Calculations on high-temperature tetragonal niobium oxide phosphate with r2SCAN yield a lowest ω_opt(Γ) (< 0 if imaginary) of -27.62 cm-1.
With HSE06, we obtain for alpha-cadmium(II) sulfate a theoretical band gap of 5.24 eV.
With HSE06, we obtain for Ag2HgCl3I (#1) a theoretical band gap of 2.56 eV.
In the lab, Mg2GeO4 (Fd-3m) shows a highest zone-centre phonon of 777 cm⁻¹ (powder, Raman). With r2SCAN, we obtain for magnesium orthogermanate (#121) (remark: without LO-TO splitting) a highest-frequency Γ mode without LO–TO splitting of 762 cm-1.
Calculations on Al3GaP2N2 (#139) with PBEsol yield an atomic volume of 12.7 Å^3/atom.
With LDA, we obtain for Ga5PSb4 (R3m) (on the lattice of In5PSb4) a DOS within ~0.2 eV of EF of 0.095 states/eV per atom.
With PET-MAD-S 1.6 (machine-learned potential), we obtain for Hf2N2O (#139) (remark: without LO-TO splitting) a highest-frequency Γ mode without LO–TO splitting of 770 cm-1.
Calculations on hexagonal perovskite barium nickel trioxide (+2% equibiaxial strain in (0001)) with PBEsol yield an E(ε) − E(0) of 6.766 meV atom⁻¹ and a mean in-plane stress σ∥ (positive = tensile) of 4.019 GPa.
With AM05, we obtain for Sc2TiN3 (#71) a DOS within ~0.2 eV of EF of 0.240 states/eV per atom.
Calculations on Zn5InGe (#123) with mBEEF yield a DOS within ~0.2 eV of EF of 0.312 states/eV per atom.
With r2SCAN, we obtain for Zr2TaNbGe2 (#71) ((001) biaxial strain, ε∥ = +3%, ε⊥ = 0) a DOS within ~0.2 eV of EF of 0.480 states/eV per atom, an E(ε) − E(0) of 35.69 meV atom⁻¹ and a mean in-plane stress σ∥ (positive = tensile) of 9.468 GPa.
Calculations on Cu2NiSiO4 (#10) (-1.6% strain applied along the [001] axis) with evGW0@r2SCAN yield a theoretical band gap of 2.86 eV.
Calculations on Cd2HgZnSe4 (I-4) with r2SCAN yield an atomic volume of 27.3 Å^3/atom.
With MACE-MPA-0 (machine-learned potential), we obtain for Sn2PbSi (#122) (-1% strain applied along the [110] axis) an atomic volume of 32.6 Å^3/atom.
Calculations on NaK2Cl3 (#139) with TM yield a formation enthalpy of -1.99 eV/atom.
Calculations on Cu2HgSiSe4 (I-42m) with PET-OMAD-S (machine-learned potential) yield a lowest ω_opt(Γ) (< 0 if imaginary) of 33.74 cm-1, a κl,avg (300 K) of 1.415 W m-1 K-1, a basal-plane (⊥ c) lattice thermal conductivity at T = 300 K of 1.549 W m-1 K-1, a lattice contribution to the c-axis thermal conductivity at 300 K of 1.147 W m-1 K-1 and an isotropic average of the lattice thermal conductivity tensor at 300 K in the absence of isotopic disorder of 1.421 W m-1 K-1.